Calculated properties

BaCaAl4O8 (barium calcium aluminum oxide) (Pm) | DFT-r2SCAN (remark: doubtful) | harmonic average of the effective mass of holes over crystal directions: 2.627 m_e
Ti6PtTe2 (titanium platinum telluride) (P-62m), (10-10) surface plane, film thickness 6.2 Å | DFT-r2SCAN | surface energy per unit area: 1.29 J m-2
YAgTe2O8 (I-4), selenium-on-tellurium substitution (site 1 of 2), 1 out of 8 | DFT-PBEsol | ΔE_sub: 0.77 eV
Tl2GeF6 (P-3m1), (11-20) surface, 5.8 Å film | DFT-r2SCAN | E_vac − E_VBM: 7.72 eV
Ca2Mg4Zn intermetallic, (0001)-oriented film, film thickness ~15 Å, plane indexed on the ordered lattice, Cd replacing the outermost Mg atoms | MS0 | near-Fermi-level density of states (DOS, window half-width ≈ 0.2 eV): 0.619 states/eV per atom
La6IrCoPt2 intermetallic (R3), yttrium-on-lanthanum substitution (site 2 of 2), 1 out of 24 | r2SCAN+SOC | near-Fermi-level density of states (DOS, window half-width ≈ 0.4 eV): 0.762 states/eV per atom
ordered Sn0.5Ge2.5C (Cm), silicon-on-carbon substitution (next to 2 Ge and 2 Sn), 1 out of 8 | DFT-r2SCAN | near-Fermi-level density of states (DOS, window half-width ≈ 0.4 eV): 0.044 states/eV per atom
Sr8AuN4 (R-3m), Ba substituting for Sr (site 1 of 2), 1 in 16 | DFT-r2SCAN | near-Fermi-level density of states (DOS, window half-width ≈ 0.4 eV): 0.237 states/eV per atom
La3Pd2Ag intermetallic (R-3c), (11-20) surface plane, film thickness 7.7 Å | DFT-r2SCAN (remark: doubtful: the cells may differ in a second way, such as a distortion that only some of them made, so their differences needn't come from the stated change) | work function Φ: 2.79 eV
La2FeAlO6 (lanthanum iron aluminum oxide) (I4/m), (100) surface plane, film thickness 5.4 Å | DFT-HSE06 (remark: not the ground state) | calculated VBM–CBM gap: 3.41 eV
wurtzite GaP (P63mc), tantalum-on-gallium substitution, 1 out of 18 | DFT-r2SCAN | calculated largest eigenvalue gap in the neighborhood of the Fermi level: 0.627 eV | calculated electronic gap between occupied and empty levels: 0.627 eV [experiment: GaP (P63mc): band gap 2.19 eV (nanostructure, film, 10 K, photoluminescence excitation)]
In4GaAs4Sb (I-4m2), (100) surface, 6.5 Å film | DFT-r2SCAN | E_vac − E_VBM: 4.78 eV
Mg3Sc6O (magnesium scandium oxide) (R-3m), neutral scandium vacancy defect (site 2 of 2), vs. pure elements, 40 atoms/cell | DFT-HSE06 (remark: doubtful: it includes the strain energy of another functional's geometry) | E_form: 1.00 eV
Ag2Al (Cm), neutral Al vacancy (site 1 of 2), 36-atom cell | TM | near-Fermi-level density of states (DOS, window half-width ≈ 0.4 eV): 0.294 states/eV per atom
Ti5Au2Al intermetallic (I4/mmm), (100) surface plane, film thickness 4.0 Å | DFT-r2SCAN | work function Φ: 3.85 eV
In4Ga3Sb7 (indium gallium antimonide) (I-4m2), neutral native gallium interstitial, 28-atom simulation cell | DFT-HSE06 | calculated largest eigenvalue gap in the neighborhood of the Fermi level: 0.241 eV | calculated electronic gap between occupied and empty levels: 0.000 eV